We ran GGA-PBE on a neutral Bi-on-Sb antisite (Bi(Sb)) (site 3 of 3) in BiSb7 (R3m) (32-atom cell, Sb-rich growth conditions) and found that its ΔEf is -0.02 eV.

When the (110) surface of orthorhombic tridymite (SiO2) (C2221) (4.4 Å film) is calculated with HSE, the calculated smallest valence-to-conduction band gap at the same k-point is 7.270 eV. In experiments on bulk SiO2 (P42/mnm), the optical gap is 8.75 eV (single crystal, 290 K, optical absorption threshold).

When TaNbAsP (Imm2) is calculated with GGA-PBE, the average volume per atom is 16.8 A^3/atom.

When Na2CuW2O8 (P-1) is calculated with SevenNet-0 (machine-learned potential), the modulus of rigidity (Hill average) is 25.97 GPa, the Hill Young's modulus EH is 67.47 GPa, the maximum phonon frequency at Γ (simulation cell) is 804.7 cm^-1, the polycrystalline Poisson's ratio ν (Hill average) is 0.299, the aggregate compressional wave velocity VP is 3.882 km/s and the polycrystalline transverse sound velocity is 2.079 km/s.